DFT results

[HSE06] AgAlS2 in R3m: theoretical minimum direct band gap = 2.82 eV [measured: AgAlS2 (I-42d): band gap 3.19 eV (single crystal, 300 K, thermoreflectance)]